{"compound": "Mg2Eu", "space_group": "P63/mmc", "system": "(10-10) surface, 16.2 Å film", "method": "PBEsol", "electron work function [eV]": 2.97}
{"compound": "HgSTe3Zn3", "space_group": "P3m1", "method": "BEEF-vdW", "remark": "doubtful: it includes the strain energy of another functional's geometry", "E_f [eV per atom]": -0.36}
{"compound": "Ni2AgCu5", "space_group": "Pmm2", "system": "(110) surface, 8.3 Å film", "method": "HSE06", "electron work function [eV]": 4.65}
{"compound": "Al6CoRh2Ru3", "space_group": "Immm", "method": "PBEsol", "near-Fermi-level density of states (DOS, window half-width ≈ 0.4 eV) [states/eV per atom]": 0.485}
{"compound": "CuRh2W(100) slab", "space_group": "I4/mmm", "system": "7.7 Å film", "method": "r2SCAN+SOC", "near-Fermi-level density of states (DOS, window half-width ≈ 0.2 eV) [states/eV per atom]": 0.949}
{"compound": "pyrochlore In2Ir2O7", "method": "HSE06", "E_f [eV per atom]": -1.07}
{"compound": "Cd4MgO5(100) slab", "space_group": "I-4", "system": "11.8 Å film", "method": "PBEsol", "E_vac − E_CBM [eV]": 5.59}
{"compound": "Ag3Cu", "space_group": "P4/nmm", "method": "SevenNet-0 (machine-learned potential)", "lowest zone-center optical phonon frequency (negative if imaginary) [cm⁻¹]": 34.42}
{"compound": "In7AlSb8", "space_group": "Amm2", "system": "neutral In interstitial, 32-atom cell, from the pure elements", "method": "vdW-DF2", "remark": "doubtful: it includes the strain energy of another functional's geometry", "defect formation energy [eV]": 2.41}
{"compound": "AgAlS2", "space_group": "P3m1", "system": "Sb substituting for Al, 1 in 9", "measured": "undoped AgAlS2 (I-42d): band gap 3.13 eV (single crystal, room-temperature gap)", "method": "RS-DDH", "theoretical width of the largest electronic gap close to E_F [eV]": 1.881, "theoretical HOMO-LUMO gap [eV]": 1.881}
{"compound": "Gd2Ge2O7", "space_group": "P1", "method": "PBEsol", "unit-cell edge length a [Å]": 6.745, "lattice parameter b [Å]": 6.755, "cell length c [Å]": 6.894}
{"compound": "β-InSe", "system": "Si substituting for In, 1 in 16", "method": "LAK", "remark": "doubtful: it includes the strain energy of another functional's geometry", "substitution energy E_sub [eV]": 2.37}
{"compound": "GeS(11-20) slab", "space_group": "R3m", "system": "9.4 Å film", "measured": "bulk GeS (Pnma): smallest direct gap 1.6 eV (single crystal, room-temperature absorption)", "method": "PBEsol+SOC", "theoretical E_g (direct) [eV]": 0.809}
{"compound": "O6SrV2", "space_group": "C2/c", "method": "r2SCAN", "E_f [eV per atom]": -2.82}
{"compound": "AsFrH(010) slab", "space_group": "C2/m", "system": "11.5 Å film", "method": "r2SCAN", "theoretical E_g (direct) [eV]": 0.472}
{"compound": "In5Pd6Sn3", "space_group": "Cm", "method": "r2SCAN", "average bond length from In to its 6 closest atoms [Å]": 2.826, "average bond length from Sn to its 6 closest atoms [Å]": 2.797}
{"compound": "LaPdSb2", "space_group": "P4/nmm", "system": "(100) surface, 9.0 Å film", "method": "PBEsol", "electron work function [eV]": 3.78}
{"compound": "AlGaInSb3", "space_group": "P2", "system": "Tl substituting for In, 1 in 4", "method": "MS1", "theoretical width of the largest electronic gap close to E_F [eV]": 0.286, "theoretical HOMO-LUMO gap [eV]": 0.286}
{"compound": "Au4Mn3(110) slab", "space_group": "I4/mmm", "system": "11.7 Å film", "method": "AM05", "remark": "not the ground state", "net magnetization [μB/atom]": 1.68}
{"compound": "GaNZr3", "space_group": "Cmcm", "method": "MACE-MPA-0 (machine-learned potential)", "lowest zone-center optical phonon frequency (negative if imaginary) [cm⁻¹]": 100.4}
{"compound": "Cs2Ge2Hg3S8", "space_group": "P-1", "measured": "a = 7.808, b = 9.164, c = 6.612 Å (on the paper's own axes)", "method": "r2SCAN", "unit-cell edge length a [Å]": 6.635, "lattice parameter b [Å]": 7.934, "cell length c [Å]": 9.334, "density ρ [g/cm3]": 4.804, "mean NN distance [Å]": 2.440, "min. internuclear distance [Å]": 2.210}
{"compound": "A15 PdV3", "method": "r2SCAN+rVV10", "near-Fermi-level density of states (DOS, window half-width ≈ 0.4 eV) [states/eV per atom]": 1.251}
{"compound": "La2O5Te2Zr2(101) slab", "space_group": "I4/mmm", "system": "12.2 Å film", "method": "N12", "remark": "doubtful: it includes the strain energy of another functional's geometry", "surface formation energy [J/m²]": 0.66}
{"compound": "Al4Fe4Ga4Sc", "space_group": "I4/mmm", "method": "vdW-DF-C09", "near-Fermi-level density of states (DOS, window half-width ≈ 0.4 eV) [states/eV per atom]": 0.581, "spin polarization near the Fermi level [%]": -23.50, "maximum local spin moment [μB]": 1.331}
{"compound": "Cd3HgSe4(010) slab", "space_group": "Pmc2_1", "system": "14.9 Å film", "method": "r2SCAN", "ionization potential (IP) [eV]": 5.88}
{"compound": "HfNbZn2", "space_group": "P4/mmm", "system": "Ta substituting for Hf, 1 in 8", "method": "PBEsol", "near-Fermi-level density of states (DOS, window half-width ≈ 0.4 eV) [states/eV per atom]": 0.625}
{"compound": "C4O3Ti8", "space_group": "C2/m", "system": "Ge substituting for C (site 3 of 3), 1 in 8", "method": "r2SCAN", "unit-cell edge length a [Å]": 8.715, "lattice parameter b [Å]": 8.771, "cell length c [Å]": 6.149, "average nearest-neighbor distance at the 6-coordinate dopant site [Å]": 2.354, "relative change in volume per atom [%]": 5.496}
{"compound": "6H-BaO3Ru", "system": "Mn substituting for Ru (site 2 of 2), 1 in 6", "method": "HSE06", "remark": "doubtful: the cells may be in different spin or electronic states, so their differences needn't come from the stated change", "near-Fermi-level density of states (DOS, window half-width ≈ 0.4 eV) [states/eV per atom]": 0.130}
{"compound": "La2O7Ti2(110) slab", "space_group": "C2/m", "system": "17.3 Å film", "method": "vdW-DF-cx", "remark": "doubtful: it includes the strain energy of another functional's geometry", "surface formation energy [J/m²]": 0.99}
{"compound": "BInNP(010) slab", "space_group": "Cm", "system": "6.0 Å film", "method": "HSE06", "theoretical electronic band gap [eV]": 1.64}
{"compound": "V2HfMoO8", "space_group": "Cmm2", "system": "(100) surface, 9.8 Å film", "method": "PBEsol", "mean NN distance [Å]": 1.877, "vertical distance between the film's topmost and bottommost nuclei [Å]": 9.144, "min. internuclear distance [Å]": 1.694}
{"compound": "B2NP(100) slab", "space_group": "Pmn2_1", "system": "10.0 Å film", "method": "HSE06", "E_vac − E_CBM [eV]": 3.76}